DFT results

formula & space group & system & method & result & experiment \\
\hline
NaSnBr₃ (sodium tin tribromide) & R3c, no. 161 & - & r2SCAN+rVV10 & shear modulus 3.2 GPa; Young's modulus 8.8 GPa & - \\
Cr₃B₇O₁₃Br & F-43c, no. 219 & - & DFT-r2SCAN & largest atomic moment 3.13 μB; magnetisation 0.00 T; lead of parallel spins over the best other order -21 meV per magnetic atom & - \\
intermetallic ZrFeCo₄Al₂ & P4/mmm, no. 123 & - & DFT-r2SCAN & volume 12.6 Å³ per atom & - \\
ordered Sc₀.₇₅Al₀.₂₅N & P6₃mc, no. 186 & - & DFT-r2SCAN & volume 11.4 Å³ per atom & - \\
intermetallic Ca₃Ti₃Cu₄ & Amm2, no. 38 & - & DFT-r2SCAN & volume 21.5 Å³ per atom & - \\
intermetallic FePd₆Au & Fm-3m, no. 225 & - & DFT-r2SCAN & energy of formation -0.08 eV per atom & - \\
intermetallic Y₂Mn₃Ni & R-3m, no. 166 & - & DFT-r2SCAN & energy of formation -0.13 eV per atom & - \\
K₄SrCr₃O₁₂ (potassium strontium chromium oxide) & P-3, no. 147 & start: r²SCAN & derived from DFT (r2SCAN) & band gap of the r2SCAN run from which G0W0 starts 3.40 eV & - \\
AgCd2AlTe4 & I-42m & - & DFT-HSE06 & theoretical least direct gap 1.83 eV; theoretical band gap with spin-orbit coupling 1.58 eV & - \\
intermetallic Ta₂NbFe₄Al & P4/mmm, no. 123 & - & DFT-r2SCAN & volume 13.8 Å³ per atom & - \\
TlInO₂ (thallium indium oxide) & I-42d, no. 122 & - & DFT-HSE06 & theoretical least direct gap 2.92 eV & - \\
K₃Ni₄Ta₃O₁₇ (potassium nickel tantalum oxide) & P3m1, no. 156 & - & DFT-r2SCAN & shear modulus 115 GPa; Young's modulus 286 GPa & - \\
Sr₂AlS₃ (strontium aluminum sulfide) & P2/c, no. 13 & - & DFT-r2SCAN & net moment 0.00 μB per atom & - \\
CuMn₃Ba₂As₃Te & P4/nmm, no. 129 & - & DFT-r2SCAN & largest atomic moment 3.95 μB; magnetisation 0.00 T; lead of parallel spins over the best other order -398 meV per magnetic atom & - \\
intermetallic Y₂MnAl₃ & R-3m, no. 166 & double counting: fixed, bands: pbesol, kelvin: 600 & PBEsol+DMFT at 600 K with a fixed double counting, paramagnetic & paramagnet's gap by DMFT 0.0 eV; paramagnet's largest lasting local moment along one axis by DMFT 3.24 μB; largest instantaneous local moment along one axis by DMFT 3.46 μB & - \\
IrGe (iridium germanide) & Pnma, no. 62 & - & DFT-r2SCAN & volume 15.6 Å³ per atom & volume 15.37 Å³/atom (diffraction) \\
Zr₃Sc₃Si₂P₄S₂₄Cl & P1, no. 1 & - & r2SCAN+rVV10 & energy of formation -1.13 eV per atom & - \\
InReS₃ (indium rhenium sulfide) & P-1, no. 2 & - & r2SCAN+rVV10 & density 6.11 g/cm³; energy above competing phases 20 meV/atom; cohesive energy 4.64 eV/atom & - \\
NbS₃ (niobium trisulphide) & P2₁/m, no. 11 & - & r2SCAN+rVV10 & volume 18.9 Å³ per atom & - \\
intermetallic Sc₂RuCd & Fm-3m, no. 225 & - & r2SCAN+rVV10 & bulk modulus 116 GPa & - \\
AgGeSiTe4 & C2/m & - & r2SCAN+rVV10 & volume 31.0 Å³ per atom & - \\
Mg₃Fe₂H₁₄ (magnesium iron hydride) & P-4, no. 81 & - & DFT-r2SCAN & shear modulus 35 GPa; Young's modulus 87 GPa & - \\
Ba₅Tc₆O₁₈ (barium technetium oxide) & P-6m2, no. 187 & - & DFT-r2SCAN & energy of formation -2.27 eV per atom & - \\
RbCr₂OsO₆ (rubidium chromium osmium oxide) & P6₃22, no. 182 & - & r2SCAN+U & shear modulus 26 GPa; Young's modulus 68 GPa & - \\